Simulation summary

When the point defect P_O (site 1 of 4) in monoclinic Y₂TaNbO₈ in #5 (1 in 16) is calculated with DFT (PBEsol), the substitution energy is 7.46 eV.
When the (112̄0) facet of wurtzite cadmium selenide (6.5 Å film) is calculated with PET-MAD-S 1.6+D3(BJ) (machine-learned potential), the surface energy is 0.47 J/m2.
When the (111) facet of cubic CoPd₃ in #221 (6.7 Å film) is calculated with AM05, the net magnetic moment is 0.76 μB/atom.
We ran DFT (r2SCAN) on Ga2PN in P-4m2 (remark: doubtful: it includes the strain energy of another functional's geometry) and found that its energy of mixing from GaP and GaN in the F-43m structure is 252.9 meV/atom.
We ran DFT (LDA) on Ba substituting for Rb in RbAgF3 in I4/mcm (1 in 6) and found that its density of states within about 0.4 eV of the Fermi level is 0.298 states/eV per atom.
We ran MS2 on the (112̄0) facet of wurtzite gallium(III) phosphide (7.7 Å film) and found that its ionization energy is 5.79 eV. Experimentally, GaP (F-43m) has an ionisation energy of 6.01 eV.
We ran DFT (PBE) on an ultrathin sheet of Pt₄Se₅STe₂ (remark: doubtful: it includes the strain energy of another functional's geometry) and found that its energy of mixing from Pt2Se3Te and Pt2S3Te as such sheets is -0.959 meV/atom.
We ran DFT (r2SCAN) on the neutral point defect v_Pd (next to 6 Pd and 6 Pt) in trigonal PtPd₂ in #164 (24-atom cell, Pd-rich) and found that its formation energy is 0.85 eV.
When a neutral Cd vacancy (next to 4 S) in Cd2SSe in P3m1 (32-atom cell) is calculated with DFT (PBEsol) (remark: doubtful: the moment doesn't fit the electron count, so bands are partly filled on this k-mesh), the net spin moment of the cell is 0.610 μB and the largest spin moment on one atom is 0.071 μB.
When Si substituting for N (site 3 of 4) in In3AlN4 in Cm (1 in 16) is calculated with DFT (PBEsol), the calculated gap between filled and empty levels is 0.000 eV.
We ran DFT (r2SCAN) on the (0001) facet of rhombohedral trinickel disulfide in #155 (7.0 Å film) and found that its work function is 5.35 eV.
When monoclinic Hg₄SeTe₂S in #6 is calculated with DFT (r2SCAN) (remark: doubtful: it includes the strain energy of another functional's geometry), the formation energy is -0.23 eV/atom.
When tetragonal Zr₂Rh in #140 is calculated with PET-MAD-S 1.6 (machine-learned potential), the volume is 19.9 Å³/atom.
We ran PBE+D3(BJ) on the (100) facet of orthorhombic Ag₃Sb in #59 (4.8 Å film) and found that its work function is 4.26 eV.
We ran DFT (PBE) on the (110) facet of cubic cesium iodide (16.5 Å film) and found that its surface energy is 0.10 J/m2.
We ran SCAN on NaCl-type hafnium monocarbide and found that its density of states within about 0.4 eV of the Fermi level is 0.125 states/eV per atom.
We ran DFT (PBE) on tetragonal SnSi₂Ge₃ in #119 and found that its formation energy is 0.08 eV/atom.
When orthorhombic In₃AlP₃As in #39 is calculated with DFT (PBEsol), the volume is 24.6 Å³/atom.
We ran DFT (LDA) on In2Ga3As5 in C2 and found that its formation energy is -0.28 eV/atom.
When an ultrathin sheet of hexagonal InGaSe₂ in #186 (2 layers) is calculated with optB88-vdW (remark: doubtful), the ionization energy is 5.60 eV.
We ran PBEsol+D3(BJ)-ATM on zinc-blende gallium(III) nitride and found that its volume is 11.2 Å³/atom. When GaN (P63mc) is measured, the volume is 11.52 Å³/atom (diffraction).
When the point defect Bi_Sn (next to 6 Se) in monoclinic Pb₄Sn₃S₂Se₅ in #5 (1 in 6) is calculated with SevenNet-l3i5 (machine-learned potential), the substitution energy is 0.37 eV.
When monoclinic Zn₂Cd₆S₃Se₅ in #8 is calculated with DFT (PBE), the density is 5.014 g/cm³, the mean distance to the nearest neighbour is 2.538 Å, the lattice constant a is 28.70 Å, the lattice constant b is 4.227 Å, the lattice constant c is 7.320 Å and the β of the conventional cell is 104.8 °.
When the (010) surface of MgZn3O4 in Cm (4.9 Å film) is calculated with DFT (PBEsol), the electron affinity is 3.96 eV.
We ran DFT (LDA) on rhombohedral InGaS₃ in #155 and found that its bulk modulus is 93 GPa.
When the (112̄0) facet of trigonal InAlPSb in #156 (8.5 Å film) is calculated with PBE+D3 (remark: doubtful: it includes the strain energy of another functional's geometry), the surface energy is 0.41 J/m2.
We ran DFT (r2SCAN) on a (001) film of NiAl (about 10 Å thick (on the ordered crystal's own axes)) and found that its work function is 3.85 eV.
When the point defect Pb_Al in rhombohedral Sc₂InAlO₆ in #146 (1 in 4) is calculated with DFT (PBEsol), the net spin moment of the cell is 1 μB and the largest spin moment on one atom is 0.133 μB.
When the (110) surface of chalcopyrite AgGaS2 in I-42d (6.1 Å film) is calculated with DFT (r2SCAN), the electron affinity is 3.82 eV.
When the neutral point defect v_Ta in orthorhombic TaW in #65 (32-atom cell, W-rich) is calculated with DFT (PBE), the formation energy is 3.49 eV.
We ran DFT (PBEsol) on Ba2MnCoO6 in P-3m1 (remark: doubtful: the cell and its end members may not have kept one structure) and found that its energy of mixing from BaCoO3 and BaMnO3 in the P63/mmc structure is -19.16 meV/atom.
We ran DFT (PBE) on the (110) facet of zinc-blende gallium antimonide (11.0 Å film) and found that its calculated band gap is 0.43 eV. In experiments on bulk GaSb (zincblende, F-43m), the band gap is 0.81 eV (4 K).